Calculated properties

When BAs (space group Fmm2, no. 42) is calculated with DFT-HSE06, the computed band gap is 0.46 eV. In experiments on BAs (cubic (zinc blende), F-43m), the band gap is 1.82 eV (single crystal, 300 K, UV-visible absorption).

We ran DFT-r2SCAN on the neutral H interstitial (H_i) in Re2C (space group P63/mmc, no. 194) (24-atom supercell, C-rich conditions) and found that its formation energy is 0.65 eV.

We ran DFT (LDA) on C at the N position (C_N) (next to 6 Al) in Al3InN4 (space group Pm-3m, no. 221) (dopant: C, 12.5%) (remark: doubtful: the moment doesn't fit the electron count, so bands are partly filled on this k-mesh) and found that its net spin moment of the cell is 0.716 μB and its largest spin moment on one atom is 0.120 μB.

We ran DFT-PBEsol on SrZrNi4P4 (space group C2/m, no. 12) and found that its density of states within about 0.4 eV of the Fermi level is 0.363 states/eV per atom.

We ran DFT-PBE on a neutral P vacancy (V_P) in zinc-blende AlP (simulation box of 54 atoms) (remark: doubtful: the moment doesn't fit the electron count, so bands are partly filled on this k-mesh) and found that its net spin moment of the cell is 0.750 μB and its largest spin moment on one atom is 0.038 μB.

When a freestanding sheet of HfTaSe4 (space group C2/m, no. 12) (1L) is calculated with PET-MAD-S 1.6 (machine-learned potential) (remark: doubtful: it includes the strain energy of another functional's geometry), the formation energy is -1.17 eV/atom.

When the SnSiO4 (010) surface (space group Cmmm, no. 65) (film 12.9 angstroms in thickness) is calculated with DFT-HSE06, the ionization energy is 8.41 eV.

We ran DFT-PBEsol on a neutral C vacancy (V_C) in Ti3NbCN3 (space group R3m, no. 160) (simulation box of 32 atoms) and found that its density of states within about 0.4 eV of the Fermi level is 0.414 states/eV per atom.

We ran DFT-r2SCAN on the CrB-type CaSi (001) surface (film 15.6 angstroms in thickness) and found that its work function is 3.24 eV.

We ran DFT-PBEsol on Co2NiRuSi8 (space group I4/mmm, no. 139) and found that its volume is 13.2 Å³/atom.

We ran DFT-PBEsol on a neutral Cd vacancy (V_Cd) (next to 3 As, 3 Cd and 1 P) in MgCd2PAs (space group P3m1, no. 156) (simulation box of 30 atoms) (remark: doubtful) and found that its net spin moment of the cell is 0.210 μB and its largest spin moment on one atom is 0.017 μB.

We ran DFT (LDA) on the ZrTi2N3 (001) surface (space group Immm, no. 71) (film 9.3 angstroms in thickness) and found that its density of states within about 0.2 eV of the Fermi level is 0.372 states/eV per atom.

We ran r2SCAN+D3(BJ) on the (001) surface of KH (space group Fm-3m) (11.2 Å film) (remark: doubtful: the cell, or its vacuum, may be too small for this result) and found that its computed band gap is 3.63 eV.

We ran DFT-PBE on the α-quartz GeO2 (0001) surface (space group P3221, no. 154) (film 7.7 angstroms in thickness) and found that its electron affinity is 5.67 eV.

When a freestanding sheet of Al2SeS (space group P3m1, no. 156) (2 monolayers) is calculated with MACE-MPA-0+D3(BJ) (machine-learned potential), the cleavage energy is 0.25 J/m2.

When the (0001) surface of ilmenite NiTiO3 (space group R-3) (9.2 Å film) is calculated with HSE03, the ionization energy is 6.53 eV.

When GeSi2N4 (space group Pm, no. 6) is calculated with HSE06@PBE, the computed widest gap near the Fermi level is 5.044 eV and the computed gap between filled and empty levels is 5.044 eV.

When hexagonal close-packed Ru is calculated with DFT-PBE, the lattice constant a is 2.719 Å, the lattice constant c is 4.283 Å, the density is 12.24 g/cm³, the mean distance to the nearest neighbour is 2.656 Å and the shortest distance between two atoms is 2.656 Å. Measurements on Ru (P63/mmc) find a = 2.704, c = 4.281 Å (hcp) and a density of 12.3 g/cm³ (hcp, 300 K).

When Ru2CoNiSi8 (space group C2/m, no. 12) is calculated with MACE-MPA-0 (machine-learned potential), the volume is 14.1 Å³/atom.

We ran PBE+SOC on a (100) slab of WMoSi4 (film thickness ca. 8 Å, Miller indices {001} in the underlying tetragonal lattice, Al substitution at the outermost Si positions) and found that its density of states within about 0.2 eV of the Fermi level is 0.745 states/eV per atom.

We ran DFT-HSE06 on YNiO3 (space group Pnma, no. 62) and found that its largest spin moment on one atom is 1.182 μB. When YNiO3 (monoclinic distorted perovskite, insulating state, P21/c) is measured, the ordered moment is 1.4 μB (powder, for Ni).

When Cl substituting for S in Bi2Sb2STe5 (space group Pm) (1 in 4) is calculated with r2SCAN+D3(BJ), the computed widest gap near the Fermi level is 0.614 eV and the computed gap between filled and empty levels is 0.000 eV.

We ran SCAN on a neutral P-on-Ru antisite in ZrRuP (space group P31m) (27-atom cell) and found that its density of states within about 0.4 eV of the Fermi level is 0.436 states/eV per atom.

When the GaAlBi2 (11-20) surface (space group P3m1, no. 156) (film 4.5 angstroms in thickness) is calculated with PBE+D3, the electron affinity is 3.62 eV.

We ran DFT-PBEsol on K2MgCl4 (space group I4/mmm, no. 139) and found that its volume is 26.7 Å³/atom.

We ran DFT-PBEsol on the (110) facet of cassiterite (SnO2) (film 10.1 angstroms in thickness) and found that its mean distance to the nearest neighbour is 2.028 Å, its distance between the film's outermost nuclei is 9.394 Å and its shortest distance between two atoms is 1.994 Å.

When HfPtS4 (space group C2/m) is calculated with r2SCAN+D3(BJ), the lattice constant a is 12.84 Å, the lattice constant b is 3.578 Å, the lattice constant c is 5.944 Å, the density is 6.696 g/cm³, the mean distance to the nearest neighbour is 2.436 Å and the β of the conventional cell is 114.2 °.

When the (010) surface of HfSnO4 (space group P21/m) (6.9 Å film) is calculated with DFT-PBEsol, the mean distance to the nearest neighbour is 1.988 Å, the distance between the film's outermost nuclei is 6.011 Å and the shortest distance between two atoms is 1.940 Å.

When Mg2CdZnTe2O2 (space group Pm, no. 6) is calculated with SevenNet-0 (machine-learned potential) (remark: doubtful: it relaxed to a cell whose proportions differ from the given one's by over 8%), the formation energy is -1.15 eV/atom.

When N at the O position (N_O) (site 4 of 4) in PbGe2SiO8 (space group C2, no. 5) (dopant: N, 6.25%) is calculated with PBE+D3, the net spin moment of the cell is 1 μB and the largest spin moment on one atom is 1.000 μB.

We ran DFT-PBE on the PdSn (010) surface (space group Pnma, no. 62) (film 6.0 angstroms in thickness) and found that its mean distance to the nearest neighbour is 2.678 Å, its distance between the film's outermost nuclei is 3.917 Å and its shortest distance between two atoms is 2.664 Å.

When the MgCdTe2 (11-20) surface (space group R3m, no. 160) (film 7.0 angstroms in thickness) is calculated with DFT (LDA), the electron affinity is 3.96 eV.